compound	symmetry	system	observed	functional	remark	result
PbSnO3	Amm2	-	PbSnO3 (Fd-3m): volume 15.39 Å³/atom (diffraction)	DFT (LDA)	-	V/N 13.3 A^3/atom
GeBi2SeTe3	-	sheet	-	rVV10	-	mean in-plane stiffness (2D Young's modulus) 66.00 N/m
Ba3ZrTi2O9	P4mm	at 15 GPa	-	hybrid DFT (HSE06)	-	calculated smallest direct gap 3.406 eV
monoclinic Ge2Sb2Te5	Cm	ε_[010] = +1.2%, uniaxial	-	SevenNet-0 (machine-learned potential)	-	V/N 33.1 A^3/atom
rhombohedral Sc2O3	R-3c	-	Sc2O3 (Ia-3): volume 11.89 Å³/atom (296 K, diffraction)	MACE-MPA-0 (machine-learned potential)	-	V/N 12.0 A^3/atom
tetragonal AlInCu2S4	I-4	under biaxial strain of -1% in the (001) plane	-	DFT-PBE	-	cell length a 5.399 Å; lattice parameter c 11.03 Å; crystallographic density D_x 4.101 g/cm^3; average nearest-neighbour interatomic distance 2.322 Å; shortest Cu–neighbor distance in the first coordination shell 2.318 Å; distance from Cu to its farthest first-shell neighbor 2.331 Å
magnesiochromite (Cr2MgO4)	-	ε_[111] = -2.4%, uniaxial	unstrained Cr2MgO4 (Fd-3m): volume 10.32 Å³/atom (293 K, diffraction)	SCAN	not the ground state	V/N 10.3 A^3/atom
tetragonal ordered Hf0.8Zr0.2N	I4/m	-	-	DFT (r2SCAN)	-	V/N 11.6 A^3/atom